Simulation summary

We ran DFT-PBE on MgAg2SiS4 (space group No. 31) and found that its density is 3.722 g/cm³, its mean distance to the nearest neighbour is 2.284 Å, its lattice constant a is 7.652 Å, its lattice constant b is 7.032 Å, its lattice constant c is 6.573 Å and its mean distance from the Ag site to its 4 nearest neighbours is 2.568 Å. We ran DFT-PBE on SrCaHfAlO6 (space group No. 216) (-1.5% biaxial strain in the (001) plane) and found that its density is 5.898 g/cm³, its mean distance to the nearest neighbour is 2.068 Å, its shortest distance from O to its first shell of neighbours is 1.858 Å, its longest distance from O to its first shell of neighbours is 2.067 Å and its strain normal to the (001) plane is 1.003 %. We ran DFT-PBEsol on InB3N3As (space group No. 156) and found that its density is 4.566 g/cm³, its mean distance to the nearest neighbour is 1.660 Å, its lattice constant a is 2.707 Å, its lattice constant c is 15.14 Å and its mean distance from the B site to its first shell of neighbours is 1.675 Å. When SnTi3O8 (space group P3m1) is calculated with DFT (LDA), the density is 2.171 g/cm³, the mean distance to the nearest neighbour is 1.797 Å, the lattice constant a is 5.955 Å, the lattice constant c is 9.721 Å and the mean distance from the Ti site to its 4 nearest neighbours is 1.795 Å. We ran DFT-PBEsol on silver antimony selenide (AgSbSe2) (space group No. 166) and found that its density is 7.073 g/cm³, its mean distance to the nearest neighbour is 2.813 Å, its lattice constant a is 4.068 Å, its lattice constant c is 19.04 Å and its mean distance from the Sb site to its 6 nearest neighbours is 2.879 Å. In experiments on it, the density is 6.6 g/cm³ (rhombohedral). When K2La2V3O10 (space group No. 139) is calculated with DFT-PBE, the density is 5.056 g/cm³, the mean distance to the nearest neighbour is 2.061 Å, the lattice constant a is 3.883 Å, the lattice constant c is 29.14 Å and the mean distance from the V site to its first shell of neighbours is 1.883 Å. We ran DFT-r2SCAN on Pb2TiZrO6 (space group P4/mmm) and found that its density is 8.109 g/cm³, its mean distance to the nearest neighbour is 2.159 Å, its lattice constant a is 5.710 Å, its lattice constant c is 4.079 Å and its mean distance from the Ti site to its 6 nearest neighbours is 1.981 Å. When Sn3MoS2Se6 (space group No. 156) is calculated with rev-vdW-DF2, the density is 5.910 g/cm³, the mean distance to the nearest neighbour is 2.682 Å, the lattice constant a is 3.628 Å, the lattice constant c is 24.40 Å and the mean distance from the Sn site to its 6 nearest neighbours is 2.733 Å. We ran DFT-PBE on ordered SrHf0.5Ti0.5O3 (space group No. 123) (P4/mmm order with 33% unlike pairs) and found that its density is 6.230 g/cm³ and its mean distance to the nearest neighbour is 2.153 Å. We ran DFT-PBE on ordered Cd0.5Zn0.5O (space group No. 156) and found that its density is 5.947 g/cm³, its mean distance to the nearest neighbour is 2.070 Å, its lattice constant a is 3.448 Å, its lattice constant c is 11.38 Å and its mean distance from the Cd site to its 4 nearest neighbours is 2.199 Å. We ran DFT-PBEsol on Sr2TiZnO6 (space group No. 123) and found that its density is 5.368 g/cm³, its mean distance to the nearest neighbour is 2.094 Å, its lattice constant a is 5.523 Å, its lattice constant c is 3.899 Å and its mean distance from the Zn site to its 6 nearest neighbours is 1.977 Å. We ran DFT-PBE on rutile stannic oxide and found that its density is 6.612 g/cm³, its mean distance to the nearest neighbour is 2.092 Å, its lattice constant a is 4.832 Å, its lattice constant c is 3.243 Å and its shortest distance from Sn to another atom is 2.092 Å. Measurements on SnO2 (P42/mnm) find a density of 7 g/cm³ (tetragonal) and a = 4.73, c = 3.18 Å (cassiterite). When ordered Ge0.25Sn0.75S0.75Se1.25 (space group No. 156) is calculated with rev-vdW-DF2, the density is 5.269 g/cm³, the mean distance to the nearest neighbour is 2.644 Å, the lattice constant a is 3.742 Å, the lattice constant c is 23.90 Å and the mean distance from the Ge site to its 6 nearest neighbours is 2.578 Å. We ran DFT-PBE on Pt3Al (space group No. 221) and found that its density is 16.92 g/cm³, its mean distance to the nearest neighbour is 2.770 Å, its lattice constant a is 3.917 Å and its mean distance from the Al site to its 12 nearest neighbours is 2.770 Å. In experiments on it, a = 3.876 Å (Cu3Au type). In experiments on Pt3Al (phase not stated), the density is 17.453 g/cm³ (X-ray). When PbGeSi2O8 (space group No. 143) is calculated with DFT-r2SCAN, the density is 3.536 g/cm³, the mean distance to the nearest neighbour is 1.659 Å, the lattice constant a is 5.209 Å, the lattice constant c is 9.272 Å and the mean distance from the Pb site to its 4 nearest neighbours is 2.034 Å. We ran DFT-r2SCAN on ordered ScGa0.5Al0.5O3 (space group No. 8) and found that its density is 4.254 g/cm³, its mean distance to the nearest neighbour is 1.924 Å, its lattice constant a is 11.81 Å, its lattice constant b is 3.060 Å, its lattice constant c is 6.377 Å and its β of the conventional cell is 106.9 °. When Ta5As6 (space group P63/mcm) is calculated with DFT-PBE, the density is 10.86 g/cm³, the mean distance to the nearest neighbour is 2.607 Å, the lattice constant a is 6.237 Å, the lattice constant c is 12.30 Å and the mean distance from the As site to its 5 nearest neighbours is 2.628 Å. We ran rev-vdW-DF2 on CuGeO2 (space group Cmc21) and found that its density is 5.969 g/cm³, its mean distance to the nearest neighbour is 1.935 Å, its lattice constant a is 3.995 Å, its lattice constant b is 5.107 Å, its lattice constant c is 9.173 Å and its mean distance from the Cu site to its 4 nearest neighbours is 2.113 Å. We ran DFT-PBEsol on ordered Hf0.5Ti0.5O2 (space group No. 11) and found that its density is 7.633 g/cm³, its mean distance to the nearest neighbour is 1.970 Å, its lattice constant a is 5.605 Å, its lattice constant b is 3.340 Å, its lattice constant c is 7.182 Å and its β of the conventional cell is 110.0 °. In the lab, Hf0.5Ti0.5O2 (Pbcn) shows a density of 7.21 g/cm³. We ran DFT-PBEsol on ZrSiO4 (space group P2) and found that its density is 2.685 g/cm³, its mean distance to the nearest neighbour is 1.714 Å, its lattice constant a is 5.746 Å, its lattice constant b is 6.206 Å, its lattice constant c is 9.544 Å and its β of the conventional cell is 92.13 °. Measurements on ZrSiO4 (α, I41/amd) find a density of 4.7 g/cm³. We ran DFT-PBE on ordered Ta0.4Nb0.6C (space group No. 166) and found that its density is 10.35 g/cm³, its mean distance to the nearest neighbour is 2.233 Å, its lattice constant a is 3.167 Å, its lattice constant c is 38.81 Å and its mean distance from the C site to its 6 nearest neighbours is 2.240 Å. We ran rev-vdW-DF2 on ordered Sn0.5Si0.5C (space group No. 25) and found that its density is 4.768 g/cm³, its mean distance to the nearest neighbour is 1.860 Å, its lattice constant a is 2.637 Å, its lattice constant b is 3.057 Å, its lattice constant c is 7.379 Å and its mean distance from the Sn site to its 4 nearest neighbours is 2.529 Å. We ran DFT-PBEsol on ordered Si0.5Ge0.5 (space group No. 194) and found that its density is 4.755 g/cm³, its mean distance to the nearest neighbour is 2.601 Å, its lattice constant a is 3.713 Å, its lattice constant c is 5.893 Å and its shortest distance from Si to another atom is 2.601 Å. We ran DFT-PBEsol on TaN (space group P63/mmc) and found that its density is 15.28 g/cm³, its mean distance to the nearest neighbour is 2.220 Å, its lattice constant a is 2.889 Å, its lattice constant c is 5.860 Å and its mean distance from the Ta site to its 6 nearest neighbours is 2.220 Å. Experiment gives it a = 3.048, c = 4.918 Å (diffraction). Experiment gives TaN (hexagonal, P-62m) a density of 14.1 g/cm³ (directly measured, not X-ray density).